Simulation summary

According to DFT-PBEsol, IrRhSn4 (space group P4/mmm) (remark: doubtful) has a direction-averaged ρλ of 13.42 10⁻¹⁶ Ω m² and a c-axis resistivity–mean free path product of 14.84 10⁻¹⁶ Ω m².

According to rVV10, SiF4 (tetrafluorosilane) (space group I-43m, No. 217) has a volume of 15.2 A^3/atom. Experimentally, it has a volume of 15.83 Å³/atom (diffraction).

At the DFT-r2SCAN level, ScZn2SbS6 (space group R3) shows a ΔEf of -0.84 eV/atom.

According to TPSS, NiSi2 (space group Fm-3m) (+0.75% biaxial strain in the (110) plane) has a density of electronic states g(E) within roughly 0.2 eV on either side of the Fermi level of 0.307 states/eV per atom, a mean Fermi velocity ⟨vF⟩ of 6.459 10⁵ m/s, a strain energy Es of 0.982 meV/atom and an average in-plane normal stress (+ tensile, − compressive) of 1.703 GPa.

At the PET-OMat-S (machine-learned potential) level, zinc-blende GeC (space group F-43m) shows an alloy formation energy referenced to the Fd-3m phases of germanium and carbon of 366.2 meV/atom.

According to B1WC, Cd2ZnSeTe2 (space group I-4m2, No. 119) (remark: doubtful: the k-mesh, or the interpolation on it, may be too coarse) has a calculated lowest direct bandgap of 1.405 eV.

According to DFT-HSE06, h-TiAl2 ((100) plane strained biaxially by -1%) (remark: without LO-TO splitting) has a highest Γ-point phonon frequency of 367 cm⁻¹.

At the DFT (LDA) level, hexagonal zirconium(II) oxide (space group P-62m, No. 189) (+3.6% shear deformation between [0001] and [1-100]) shows a density of electronic states g(E) within roughly 0.2 eV on either side of the Fermi level of 0.063 states/eV per atom, a strain energy Es of 7.568 meV/atom and a shear stress τ of 5.439 GPa.

According to DFT (LDA), Heusler FeCo2Ge (under uniaxial strain of -1.2% in the [110] direction) has a magnetic moment of 1.13 μB/atom. In the lab, unstrained FeCo2Ge (Fm-3m) shows a saturation moment per atom of 1.525 μB (polycrystal, magnetometry).

At the PET-OMAD-S (machine-learned potential) level, BeAg2PbTe3Se (space group P1, No. 1) shows a volume of 28.7 A^3/atom.

According to DFT-PBEsol, HgMg3S4 (space group P-4m2) has an elastic Debye temperature θD of 258.1 K.

At the mBJ level, ordered Mg0.2Cd0.4Zn0.4S (space group Imm2, No. 44) shows a conduction-band effective mass of 0.30 m0.

According to DFT-PBEsol, Sc2HfIr2 (space group P-3m1, No. 164) (under uniaxial strain of +1.5% in the [11-20] direction) has a density of electronic states g(E) within roughly 0.2 eV on either side of the Fermi level of 0.592 states/eV per atom, a strain energy Es of 1.966 meV/atom and a σ_uniaxial (tensile > 0) of 2.148 GPa.

At the PET-OMAD-S (machine-learned potential) level, NbPd2Al3 (space group P4/mmm, No. 123) shows a shear modulus (VRH average) of 51.98 GPa, an E_Hill of 139.9 GPa, an elastic modulus C11 of 211.0 GPa, an elastic modulus C12 of 103.5 GPa, an elastic modulus C13 of 140.3 GPa and an elastic modulus C33 of 168.2 GPa.

At the MS2 level, ordered Bi2AsSe1.5S0.5 (space group Cm, No. 8) shows a calculated lowest direct bandgap of 0.362 eV.

At the rSCAN level, Pb2MgSn3Se6 (space group C2/m, No. 12) (remark: doubtful: it includes the strain energy of another functional's geometry) shows a ΔEf of -0.65 eV/atom.